trigonal NbMoSSe₃ [P3m1], neutral V_{Nb} defect, 24-atom cell, from the pure elements
functional: PET-OMat-S (machine-learned potential)
remark: doubtful: it includes the strain energy of another functional's geometry
defect formation energy: 3.9 eV

orthorhombic Hf₂ZrVN₄ [Cmmm]
functional: PBE
remark: doubtful: it includes the strain energy of another functional's geometry
mixing enthalpy with respect to Cmmm Hf₃VN₄ and Cmmm Zr₃VN₄: -4.395 meV per atom

CoTi, slab cut parallel to the (110) plane, about 12 Å thick, with Pt for the outermost Ti
functional: PBEsol
work function φ: 5.0 eV

trigonal MnFeTe₂ [P-3m1], (10-10) slab, 7.2 Å film
functional: PBE
surface formation energy: 0.5 J m-2

anti-Ruddlesden-Popper Sr₄Sb₂O
functional: r²SCAN+D3(BJ)
calculated largest Eg near the Fermi energy: 1.323 eV
calculated highest occupied to lowest unoccupied eigenvalue gap: 1.323 eV

Zn6P3Br2Cl [P31m]
functional: PET-OMat-S+D3(BJ) (machine-learned potential)
atomic volume: 23 Å³ per atom

rhombohedral Sc₃In₂GaN₆ [R3]
functional: r²SCAN+D3(BJ)
ε∞ (isotropic average): 6.258
mean long-wavelength refractive index: 2.502

TaS2, Nb substituting for Ta in a sheet, 8.33% Nb
functional: RPBE
work function φ: 5.1 eV

tetragonal LiAgSnAs₂ [P-4m2]
functional: r2SCAN
calculated band gap Eg: 0.0 eV

half-Heusler YPtSb, (110) slab, 9.2 Å film
functional: r2SCAN
surface formation energy: 1.2 J m-2

smithsonite (ZnCO₃)
functional: PBE+D3(BJ)
hole effective mass mh* harmonically averaged over directions: 1.688 m0

monoclinic In₂GeSiO₇ [Cm]
functional: r2SCAN
unit-cell parameter a: 6.656 Å
length of lattice vector b: 8.747 Å
lattice parameter c: 4.838 Å

orthorhombic CuZnSn [Fmmm]
functional: PET-MAD-S 1.6 (machine-learned potential)
remark: without LO-TO splitting
highest optical phonon frequency at Γ: 227 cm-1

ZrCoH3 [Cmcm]
functional: PBEsol
unit-cell parameter a: 3.510 Å
length of lattice vector b: 10.28 Å
lattice parameter c: 4.229 Å
D_calc: 6.669 g/cm³
average nearest-neighbor distance: 1.729 Å
shortest interatomic distance d_min: 1.594 Å
expt.: a = 3.527, b = 10.463, c = 4.343 Å (powder, 298 K, diffraction, on the paper's own axes), density = 6.5 g/cm³

tetragonal MoGeSi [I4mm], (110) slab, 11.5 Å film
functional: PBE
work function φ: 4.2 eV

orthorhombic Sc₂InN₃ [Immm], (010) slab, 6.9 Å film
functional: PET-MAD-S 1.6 (machine-learned potential)
surface formation energy: 1.2 J m-2